DFT results

With DFT-PBEsol, we obtain for hexagonal AlHg in P-6m2 a calculated density of 9.419 g cm⁻³, an average nearest-neighbor distance of 2.913 Å, an a of 3.211 Å and an average nearest-neighbor distance at the 12-coordinate Hg site of 3.062 Å.
Calculations on hexagonal N2TaZn in P-6m2 with PET-OMat-S (machine-learned potential) (remark: without LO-TO splitting) yield a highest-frequency Γ mode without LO–TO splitting of 647 cm^-1.
With DFT-PBE, we obtain for monoclinic MoO5Zr in Pm (-2% biaxial strain in the (010) plane) a harmonic mean of the directional hole effective masses of 1.891 m_e.
With DFT-PBEsol, we obtain for hexagonal InGaO3 in P63/mmc (+3% uniaxial strain along [0001]) a mean strain normal to the load axis of -0.847 %.
Calculations on Pt3Zn3Sn2 in Pmm2 (+2% uniaxial strain along [100]) with MACE-MPA-0 (machine-learned potential) yield a strain energy of 0.684 meV per atom and a uniaxial normal stress (compression negative) of 0.651 GPa.
Calculations on tetragonal Cu3Te2 in P4mm (+4.5% biaxial strain in the (001) plane) with DFT-PBE yield a density of states N(E) averaged over approximately E_F ± 0.2 eV of 0.467 states/eV per atom.
Calculations on tetragonal AlPt in P4/mmm with TPSS yield a density of states N(E) averaged over approximately E_F ± 0.4 eV of 0.332 states/eV per atom.
With DFT-PBE, we obtain for orthorhombic O6Pb2ScTa in Amm2 (+1% biaxial strain in the (001) plane) (remark: without LO-TO splitting) a highest-frequency Γ mode without LO–TO splitting of 696 cm^-1. Measurements on unstrained O6Pb2ScTa (Fm-3m) find a highest zone-centre phonon of 830 cm⁻¹ (Raman scattering).
Calculations on rhombohedral ordered In0.4Ga0.6N in R3m (-1% biaxial strain in the (0001) plane) with DFT-PBEsol yield an out-of-plane strain ε_⊥ for the (0001) orientation of 0.526 %.
Calculations on rhombohedral GaN4ScY2 in R3m with r²SCAN+rVV10 (remark: doubtful: it includes the strain energy of another functional's geometry) yield a heat of formation of -1.60 eV per atom.
Calculations on rhombohedral Cr4O8Pb in R-3m with DFT-r2SCAN yield a largest atomic spin magnetic moment of 2.810 μB.
Calculations on monoclinic Al3As6Ga2In in Cm (-1% biaxial strain in the (001) plane) with PET-OMat-S+D3(BJ) (machine-learned potential) yield a V/N of 23.4 A^3/atom.